At the GGA-PBE level, the (110) facet of NiCoFe₂ (Pmmm, no. 47) (d_slab = 8.2 Å) shows a work function of 4.84 eV.
At the GGA-PBE level, the (100) surface of WMoSi4 (C2/m) (11.7 Å film) shows a work function of 4.46 eV.
At the GGA-PBE level, a (0001) film of RbSn3 (about 8 Å thick) shows a work function of 2.15 eV.
At the GGA-PBEsol level, the (010) surface of ZrTiN2 (Pmmn) (6.7 Å film) shows a work function of 2.71 eV.
According to GGA-PBE, the (001) facet of MoW₂Si₄Ge₂ (C2, no. 5) (d_slab = 13.4 Å) has a work function of 4.35 eV.
At the PW91 level, the (110) facet of Ni₂CoFe (Pmmm, no. 47) (d_slab = 6.0 Å) shows a work function of 4.88 eV.
At the PBE+rVV10L level, Hg substituting for Sb in a sheet of BiSbTe3 (1 in 4) shows a work function of 5.06 eV.
According to GGA-PBEsol, the (0001) surface of Ti (P6/mmm) (13.0 Å film) has a work function of 3.75 eV. Experimentally, Ti (P63/mmc) has a work function of 4.45 eV ((0001) face).
According to PBE+D3(BJ), an atomically thin sheet of Hf₃SSe₃Te₂ (Cm, no. 8) (layer count 1) has a work function of 4.90 eV.
At the GGA-PBEsol level, a (110) slab of W (~11 Å thick) shows a work function of 4.89 eV.
According to GGA-PBEsol, the (111) facet of awaruite (FeNi₃) (d_slab = 4.0 Å) has a work function of 5.13 eV.
According to r2SCAN+D3(BJ), a (112̄0) slab of Al₄P₂S₃ (thickness ≈ 8 Å, indices referred to the ordered cell) has a work function of 5.71 eV.
According to WC, the (010) surface of RuTiO4 (Cmmm) (13.3 Å film) (remark: doubtful) has a work function of 5.81 eV.
At the r²SCAN level, the (112̄0) facet of WC-type MoP (d_slab = 8.0 Å) shows a work function of 4.54 eV.
At the GGA-PBEsol level, the (100) facet of CoFeAs₂ (Pmn2₁, no. 31) (d_slab = 8.5 Å) (remark: doubtful) shows a work function of 4.85 eV.
At the r2SCAN+rVV10 level, the (110) facet of Ru₂NbTa (P4/mmm, no. 123) (d_slab = 10.7 Å) shows a work function of 4.70 eV.
At the SCAN level, the (010) facet of InSe (Pnnm, no. 58) (d_slab = 16.7 Å) shows a work function of 4.61 eV. Experiment gives InSe (R3m) a work function of 4.5 eV ((001) face, XPS secondary-electron cutoff).
According to GGA-PBEsol, the (112̄0) facet of NiPd (R3̄m, no. 166) (d_slab = 5.3 Å) has a work function of 4.79 eV.
At the DFT-LDA level, a (110) film of MnZnS2 (about 7 Å thick ({100} on the underlying cubic axes), with Sn for the outermost Mn) shows a work function of 4.03 eV.
According to GGA-PBE, the (010) facet of NiCoSi₂ (Pmc2₁, no. 26) (d_slab = 17.2 Å) has a work function of 3.83 eV.
At the revPBE level, a neutral W vacancy defect (Vac_{W}) (site 1 of 2) in a sheet of MoW₂S₆ (27-atom supercell) shows a work function of 5.34 eV.
According to GGA-PBEsol, the (001) facet of NbTa₂C₃ (I4/mmm, no. 139) (d_slab = 6.7 Å) has a work function of 3.59 eV.
According to GGA-PBE, the (111) facet of TeS₃ (Im3̄m, no. 229) (d_slab = 4.8 Å) has a work function of 5.87 eV.
According to GGA-PBE, the (001) facet of body-centered cubic Ta (d_slab = 10.0 Å) has a work function of 3.81 eV. When it is measured, the work function is 4.15 eV (single crystal, (001) face).
At the GGA-PBEsol level, the (010) surface of V2HfTa2C5 (Immm) (6.6 Å film) shows a work function of 3.62 eV.
According to GGA-PBE, the (001) facet of TiHf₂CN₂ (I4/mmm, no. 139) (d_slab = 20.6 Å) has a work function of 2.42 eV.
At the GGA-PBE level, the (010) facet of Al₃Ag (C2/m, no. 12) (d_slab = 4.4 Å) shows a work function of 4.24 eV.
At the r²SCAN level, the (001) surface of FeSi-type RuSi (P213) (21.3 Å film) shows a work function of 4.64 eV.
According to GGA-PBEsol, the (101̄0) facet of Ti₂ZrN₃ (P3̄m1, no. 164) (d_slab = 8.0 Å) has a work function of 4.05 eV.
At the GGA-PBE level, the (0001) surface of TaGe2 (P6222) (9.1 Å film) shows a work function of 4.36 eV.
At the PBEsol+U level, the (112̄0) facet of delafossite CoPdO₂ (d_slab = 4.3 Å) shows a work function of 4.87 eV. When CoPdO2 (R-3m) is measured, the work function is 7.8 eV (single crystal, (0001) face, scanning tunnelling microscopy).
At the GGA-PBE level, a (101̄0) slab of ZrGe (~10 Å thick) shows a work function of 4.32 eV.